With HSE06, we obtain for tetragonal MnOF (P4₁2₁2) a calculated least direct gap of 2.13 eV.

With HSE06, we obtain for TlAmMo2O8 (P4/nnc) a calculated least direct gap of 3.17 eV.

Calculations on Fr2Se3 (Cmc21) with r²SCAN+rVV10 yield a calculated least direct gap of 1.11 eV, a calculated band gap with spin-orbit coupling of 0.98 eV and a calculated least direct gap with spin-orbit coupling of 1.09 eV.

Calculations on trigonal YGdO₂Se (P3m1) with HSE06 yield a calculated least direct gap of 3.38 eV.

With HSE06, we obtain for Tl6VBr8 (Fm-3m) a calculated least direct gap of 2.34 eV and a calculated band gap with spin-orbit coupling of 2.13 eV.

Calculations on triclinic C₂₈H₂₈CdCl₂N₈ (P1̄) with HSE06 yield a calculated least direct gap of 4.90 eV and a calculated band gap with spin-orbit coupling of 4.88 eV.

With HSE06, we obtain for Ba2SnRuO6 (Fm-3m) a calculated least direct gap of 1.09 eV.

With HSE06, we obtain for monoclinic TiUK₂Se₄ (P2/m) a calculated least direct gap of 1.19 eV.

With HSE06, we obtain for rhombohedral CrYbF₆ (R3̄) a calculated least direct gap of 4.69 eV.

Calculations on triclinic AsCl₁₁ (P1̄) with HSE06 yield a calculated least direct gap of 2.54 eV and a calculated band gap with spin-orbit coupling of 2.46 eV.

With HSE06, we obtain for monoclinic SnI₂O₆F₂ (P2₁) a calculated least direct gap of 5.05 eV, a calculated band gap with spin-orbit coupling of 4.92 eV and a calculated least direct gap with spin-orbit coupling of 5.01 eV. Experiment gives it a band gap of 4.08 eV.

With HSE06, we obtain for monoclinic BiAsO₃ (P2₁/c) a calculated least direct gap of 3.46 eV, a calculated band gap with spin-orbit coupling of 3.01 eV and a calculated least direct gap with spin-orbit coupling of 3.11 eV.